DFT results

Heusler TiRu2Sn (Fm-3m) by r²SCAN => density 9.985 g/cm³, mean distance to the nearest neighbour 2.711 Å, lattice constant a 6.260 Å, mean distance from the Ti site to its 8 nearest neighbours 2.711 Å
ZrTi2AlB (P4/mmm) by HSE => density of states within about 0.2 eV of the Fermi level 0.442 states/eV per atom, shear modulus (Hill average) 106.0 GPa, Young's modulus (Hill average) 252.8 GPa, elastic constant C11 320.7 GPa, elastic constant C12 52.68 GPa, elastic constant C13 37.46 GPa
ordered Hg0.25Zn0.75Se0.25Te0.75 (R3m) by r²SCAN => volume 29 Å³ per atom
zincblende boron nitride by GGA-PBEsol (remark: without LO-TO splitting) => highest zone-center phonon 1046 cm⁻¹; vs expt.: highest zone-centre phonon = 1055 cm⁻¹ (zinc blende, UV Raman)
PbGe3O8 (Cmmm) by GGA-PBEsol => volume 11 Å³ per atom
MgPbBeSnTe4 (P2/m) by GGA-PBEsol => formation energy -0.3 eV per atom
Cu2ZrCl6 (R-3) by HSE06+D3 (remark: without LO-TO splitting) => highest zone-center phonon 327 cm⁻¹
SnW2Se6 (C2/m) by rVV10 => formation energy -0.3 eV per atom
BaSrTiTe4 (P21/m) by PET-OMat-S (machine-learned potential) => volume 38 Å³ per atom
CaMg3Se4 (Cm), ε = -3.6% along [010], all other strain components zero by r²SCAN => mean distance to the nearest neighbour 2.570 Å, shortest distance from Mg to its first shell of neighbours 2.518 Å, longest distance from Mg to its first shell of neighbours 2.628 Å
VPd3 (Pm-3m), (111) in-plane biaxial strain of +2.4% by SCAN+rVV10 (remark: not the ground state) => magnetic moment 0.3 μB per atom
ordered In0.25Ga0.5Al0.25Sb (P-42m) by PET-MAD-S 1.6 (machine-learned potential) (remark: without LO-TO splitting) => highest zone-center phonon 302 cm⁻¹
BaGa (R-3m), -1.5% [11-20] uniaxial strain by PET-OMat-S (machine-learned potential) (remark: without LO-TO splitting) => highest zone-center phonon 202 cm⁻¹
ordered Rb0.6Na0.4I (Immm) by MACE-MPA-0 (machine-learned potential) => formation energy -1.5 eV per atom
SrLaF5 (C2/c) by r²SCAN => mean distance from Sr to its 8 nearest neighbours 2.603 Å
SrLaCuGa (F-43m) by r²SCAN => density 5.627 g/cm³, mean distance to the nearest neighbour 3.255 Å, lattice constant a 7.517 Å, mean distance from the Sr site to its 8 nearest neighbours 3.255 Å